Task: estimate the r2SCAN meta-GGA result for hexagonal BaGa(BO$_{3}$)F$_{2}$ (space group P6$_{3}$/m).
Answer: calculated bandgap 6.02 eV

Task: estimate the r2SCAN meta-GGA result for tetragonal KIF$_{4}$ (space group I4/mcm).
Answer: calculated bandgap 3.45 eV

Q: What does r2SCAN+rVV10 give for trigonal W$_{2}$TeS$_{3}$ (space group P3m1)?
A: The calculated bandgap is 0.49 eV.

Q: What does HSE06 hybrid DFT give for monoclinic Na$_{2}$MnTiS$_{4}$ (space group P2/m)?
A: The calculated bandgap is 0.45 eV.

Q: What does HSE06 hybrid DFT give for orthorhombic SiSe2 (space group Ibam)?
A: The calculated bandgap is 2.63 eV.
Measurements on SiSe2 (phase not stated) find a band gap of 2.4 eV.

Task: estimate the HSE06 hybrid DFT result for triclinic NiSnSb$_{2}$ (space group P-1).
Answer: calculated bandgap 0.00 eV

Q: What does r2SCAN+rVV10 give for tetragonal Cd$_{4}$MnTe$_{5}$ (space group I-4)?
A: The calculated bandgap is 1.50 eV.
Experiment gives Cd4MnTe5 (alloy, F-43m) a band gap of 1.72 eV (UV-visible-NIR absorption edge).

Task: estimate the HSE06 hybrid DFT result for tetragonal WO$_{3}$ (space group P4/nmm).
Answer: calculated bandgap 1.76 eV
Experimentally, WO3 (phase not stated) has a band gap of 2.8 eV (orthorhombic).

Task: estimate the HSE06 hybrid DFT result for orthorhombic GaNb$_{2}$VO$_{8}$ (space group P2$_{1}$2$_{1}$2).
Answer: calculated bandgap 2.55 eV

Task: estimate the r2SCAN+rVV10 result for trigonal Li$_{2}$SnF$_{6}$ (space group P-31m).
Answer: calculated bandgap 6.33 eV

Q: What does HSE06 hybrid DFT give for trigonal ZrGe$_{2}$O$_{6}$ (space group P-31m)?
A: The calculated bandgap is 5.33 eV.

Q: What does HSE06 hybrid DFT give for orthorhombic Sc$_{2}$TeSe$_{2}$ (space group Fddd)?
A: The calculated bandgap is 0.74 eV.

Q: What does HSE06 hybrid DFT give for rhombohedral YZnPO (space group R-3m)?
A: The calculated bandgap is 2.04 eV.

Q: What does HSE06 hybrid DFT give for Cu2FeI4 (space group I-42m)?
A: The calculated bandgap is 2.60 eV.

Q: What does r2SCAN+rVV10 give for GaSbTe (space group Pnma)?
A: The calculated bandgap is 0.56 eV.

Task: estimate the an optimally tuned hybrid with spin-orbit coupling result for orthorhombic Ta$_{2}$O$_{5}$ (space group Pnma).
Answer: calculated bandgap 5.35 eV
Experiment gives Ta2O5 (phase not stated) a band gap of 4.2 eV (300 K).

Q: What does r2SCAN+rVV10 give for rhombohedral Li$_{3}$Au$_{2}$In$_{3}$ (space group R3m)?
A: The calculated bandgap is 0.00 eV.

Task: estimate the HSE06 hybrid DFT result for cubic In$_{3}$VO$_{6}$ (space group Ia-3).
Answer: calculated bandgap 2.19 eV

Task: estimate the HSE06 hybrid DFT result for 2H-WTe$_{2}$.
Answer: calculated bandgap 1.24 eV
Experiment gives WTe2 (1T', 6-layer polytype) a band gap of 0.06 eV (quantum spin Hall monolayer on bilayer graphene/6H-SiC, scanning tunneling spectroscopy).

Task: estimate the HSE06 hybrid DFT result for wurtzite GaP (space group P6$_{3}$mc).
Answer: calculated bandgap 2.20 eV
Experimentally, GaP (wurtzite, P63mc) has a band gap of 2.13 eV (nanostructure, 4 K).

Q: What does HSE06 hybrid DFT give for BaMg3TiN4 (space group Cm)?
A: The calculated bandgap is 3.33 eV.

Task: estimate the HSE06+D3 result for CuZn2GaTe4 (space group I-4).
Answer: calculated bandgap 1.63 eV

Task: estimate the r2SCAN+rVV10 result for tetragonal Zr$_{5}$Te$_{4}$ (space group I4/m).
Answer: calculated bandgap 0.00 eV

Task: estimate the HSE06 hybrid DFT result for monoclinic AgSbS$_{2}$ (space group C2/c).
Answer: calculated bandgap 1.99 eV
When it is measured, the band gap is 1.7 eV (miargyrite).